Computed values

Compound; Space group; Case; Method; Remark; Result; lab value
LiCo3C; Pm-3m, no. 221; -; LDA; -; total magnetic moment per atom 0.39 μ_B/atom; -
MnPdP; Pmmn, no. 59; up-down-up-down spin configuration; MS-PBEl; -; maximum atom-resolved spin moment 1.910 Bohr magnetons; -
Zn4TeSSe2; Pm; Pm order with 46% unlike pairs; r2SCAN; -; "lattice constant a 6.626 Å; b-axis lattice constant 4.034 Å; c-axis lattice parameter 6.977 Å; density ρ 5.157 g cm⁻³; avg. NN distance rNN 2.419 Å"; -
CrSbBi; C2/m, no. 12; at the lattice parameters of MoSbBi; TM; -; DOS within ~0.2 eV of EF 0.768 states/eV per atom; -
Ca2VO4; I4/mmm, no. 139; at the lattice parameters of Sr2VO4; r2SCAN; -; total magnetic moment per atom 0.14 μ_B/atom; -
ScRh2Ga4; R-3m, no. 166; -; r2SCAN; -; "DOS within ~0.2 eV of EF 0.452 states/eV per atom; shear modulus (VRH average) 40.67 GPa; Young's modulus E in the Hill approximation 110.9 GPa; elastic stiffness c11 220.2 GPa; elastic stiffness c12 126.3 GPa; elastic stiffness c13 77.12 GPa"; -
CaCdO2; P4/mmm; -; LDA (VWN); -; calculated smallest valence-to-conduction band gap at the same k-point 1.061 eV; Cd0.5Ca0.5O (alloy, Fm-3m): optical gap = 2.83 eV
Ba4Co; Pm-3m, no. 221; -; MS-B86bl; -; atomic volume 49.9 Å³/atom; -
Ba3SnO4; Pmm2; -; PBEsol; -; lowest optical-branch frequency at the BZ center (negative for an imaginary mode) 57.39 cm-1; -
AgSb2F12; P-1, no. 2; +1.6% biaxial strain parallel to (001); rVV10; doubtful: the average over energy may be far from the value at the Fermi level itself, and can even change the other way; DOS within ~0.4 eV of EF 0.263 states/eV per atom; -
NiIr2Cu21; P2/m, no. 10; -; PET-OMat-S (machine-learned potential); -; "shear modulus (VRH average) 51.72 GPa; Young's modulus E in the Hill approximation 139.8 GPa; polycrystalline Poisson's ratio ν (Hill average) 0.351; longitudinal sound velocity vl (polycrystalline) 4.703 km s⁻¹; vt (polycrystal) 2.251 km s⁻¹; Debye temperature from elastic constants 328.7 K"; -
Ca4O3; R-3m, no. 166; under an applied pressure of 4 GPa; r2SCAN; -; atomic volume 16.2 Å³/atom; -
Cu4NiSn; C2, no. 5; -; HSE12s; -; atomic volume 13.3 Å³/atom; -
B4NP2As; Pmm2, no. 25; under an applied pressure of 2 GPa; HSE06+D3(BJ); -; calculated electronic band gap 0.00 eV; -
Pd5Ag; P4/mmm, no. 123; -; PBEsol; -; atomic volume 14.9 Å³/atom; -
Ag5Si; P-62m, no. 189; -; WC; -; DOS within ~0.2 eV of EF 0.348 states/eV per atom; -